Computed values

ordered W₀.₆Mo₀.₄Si₂ [C2/m], neutral Mo vacancy defect, 30-site supercell, all Δμ = 0 relative to the elemental phases by DFT (PBEsol) → formation energy 3.75 eV
ordered In₀.₆Ga₀.₄Sb [C2] by DFT (PBE) (remark: doubtful: it includes the strain energy of another functional's geometry) → formation energy -0.14 eV per atom
PbSnCs₂I₆ [P4/m] by SCAN (remark: doubtful: it includes the strain energy of another functional's geometry) → energy of mixing from CsSnI3 and CsPbI3 in the P4/mbm structure 0.674 meV/atom
ordered Sc₀.₇₅In₀.₂₅N [Pmmm], neutral Li interstitial, 32-site supercell, all Δμ = 0 relative to the elemental phases by SCAN (remark: doubtful: it includes the strain energy of another functional's geometry) → formation energy 2.70 eV
WZ InP, (101̄0) surface, 10.9-Å-thick slab by revPBE+D3(BJ) → calculated smallest direct gap 1.098 eV; vs experiment: InP (P63mc): band gap 1.42 eV (nanostructure, 300 K, photoluminescence)
Co₄Ti₄SbAs₃ [P4̄3m], Sc replacing Ti (site 1 of 2), 1 out of 8 by optB86b-vdW (remark: doubtful: it includes the strain energy of another functional's geometry) → substitution energy 0.36 eV
TaC, (11-20) film, about 8 Å thick, with V for the outermost Ta by DFT (PBE) → mean distance to the nearest neighbour 2.099 Å, height between the outermost atoms 5.535 Å, distance from a replaced site to the nearest atom of the rest of the film 1.942 Å
MoGeSi [I4mm], (110) surface, 4.6 Å film by DFT (PBE) → surface energy 1.81 J/m²
ordered K₀.₄Na₀.₆Cl [I4/mmm] by DFT (r2SCAN) (remark: without LO-TO splitting) → highest zone-center phonon 238 cm⁻¹
MoMgPb₂O₆ [I4/m] by DFT (PBEsol) → density 8.414 g/cm³, mean distance to the nearest neighbour 2.071 Å, lattice constant a 5.567 Å, lattice constant c 8.032 Å, mean distance from Pb to its 12 nearest neighbours 2.810 Å
wurtzite CdS, (112̄0) surface, 8.3-Å-thick slab by DFT (PBEsol) → calculated band gap 1.84 eV; vs experiment: bulk CdS (hexagonal, P63mc): band gap 2.42 eV
ordered GaP₀.₇₅As₀.₂₅ [Amm2] by DFT (PBEsol) → formation energy -0.38 eV per atom
CoFeVGe [F4̄3m], Ta replacing vanadium, 1 out of 8 by DFT (PBE) → lattice constant a 5.773 Å, mean distance from the doped site to its 8 nearest neighbours 2.539 Å, change in volume per atom 1.429 %
NbS [P6̄m2] by PET-OMat-S (machine-learned potential) → formation energy -0.89 eV per atom
W3S5Te [Cm], sheet, 1 layer by HSE06@PBE → calculated band gap 2.14 eV
AlIn₂Cu₃O₆ [C2/m] by DFT (PBEsol) → volume 12.4 Å³ per atom
CaLiP [P31m], Mg replacing Li, 1 out of 9 by mBJ (remark: doubtful) → net spin moment of the cell 0.247 μB, largest spin moment on one atom 0.013 μB
HgCdAg₂As₂S₆ [P1] by DFT (r2SCAN) → electron effective mass 0.52 electron masses
Ga3Al2NP4 [R3m], (11-20) surface, 3.7 Å film by DFT (PBE) → electron affinity 3.57 eV
NbTi₅N₆ [C2/m], (100) surface, 13.5-Å-thick slab by PET-MAD-S 1.6 (machine-learned potential) → surface energy 2.93 J/m²
CsI₃ [Pnma], (010) surface, 17.0-Å-thick slab by PET-OMAD-S (machine-learned potential) → surface energy 0.05 J/m²
BiSb3Se3Te3 [Cm], neutral Te interstitial, 30-atom cell, from the pure elements by PET-OMat-S+D3(BJ) (machine-learned potential) → formation energy 1.68 eV
CoPtNi [Imm2], (010) surface, 3.6 Å film by EAM (force field) → surface energy 2.55 J/m²
A15 GaMo₃, Zn replacing Ga, 1 out of 8 by WC → density of states within about 0.4 eV of the Fermi level 0.435 states/eV per atom